Computed values

| formula | symmetry | system | theory | calculated bandgap energy [eV] | lab value |
|---|---|---|---|---|---|
| NaLuSe2 | R-3m | (11-20) surface, 4.0 Å film | HSE06 hybrid DFT | 3.5 | - |
| HfTiN(11-20) slab | P3m1, No. 156 | 6.2 Å thick film | HSE06 hybrid DFT | 0.0 | - |
| CsC2N5(001) slab | C2/c, No. 15 | 12.0 Å thick film | HSE06 hybrid DFT | 5.9 | - |
| Ta5WAs6 | Amm2, No. 38 | - | DFT (PBEsol) | 0.0 | - |
| TiNi2CuAl2 | Amm2 | - | r2SCAN+rVV10 | 0.0 | - |
| CV2 | - | (110)-oriented film, ≈7-Å-thick layer | DFT (PBEsol) | 0.0 | - |
| Ti2RhSi2 | P4/mbm | (100) surface, 9.1 Å film | r2SCAN+SOC | 0.0 | - |
| chromium gallium carbide(11-20) slab | R-3m, No. 166 | 5.7 Å thick film | r2SCAN meta-GGA | 0.0 | bulk Cr2GaC (Cr2AlC type, P63/mmc): band gap 0 eV (a metal, no gap) |
| β-NaS | P63/mmc | - | HSE06 hybrid DFT | 2.4 | - |
| Ca2AuAsO6 | C2/m, No. 12 | - | RS-DDH | 3.9 | - |
| Ga4N3As(010) slab | Cm, No. 8 | 6.7 Å thick film | HSEsol | 1.9 | - |
| GdPt2In | P63/mmc, No. 194 | - | HISS | 0.0 | - |
| Ba3Lu2O5Te | P4/mmm, No. 123 | - | HSE06 hybrid DFT | 3.0 | - |
| CaScTaIr2(100) slab | I-4m2, No. 119 | 6.5 Å thick film | HSE12s | 0.0 | - |
| Sc2Pt4AlSi(010) slab | Amm2, No. 38 | 8.8 Å thick film | DFT (PBEsol) | 0.0 | - |
| Sr2Pd | I4/mcm, No. 140 | - | HSE06 hybrid DFT | 0.0 | - |
| Nb4CoIr3Pb4 | P-43m, No. 215 | - | HISS | 1.6 | - |
| BaCuAs | P213 | (001) surface, 16.5 Å film | HSE06 hybrid DFT | 1.4 | - |
| La3ZnAl3Si2 | P-62m | (10-10) surface, 12.5 Å film | mBEEF | 0.0 | - |
| Heusler HfNi2Al(110) slab | Fm-3m, No. 225 | 10.6 Å thick film | HSE06 hybrid DFT | 0.0 | bulk HfNi2Al (Fm-3m): band gap 0 eV (a metal, no gap) |
| Sc3HfPd4 | R-3m, No. 166 | - | DFT (PBEsol) | 0.0 | - |
| RbNbS3(010) slab | Cmc21, No. 36 | 12.2 Å thick film | HSEsol | 0.4 | - |
| Li4Mg4BiAs3 | P-43m, No. 215 | - | evGW0@r2SCAN | 1.4 | - |
| Pt2GeSi | Pmc21, No. 26 | - | HISS | 0.0 | - |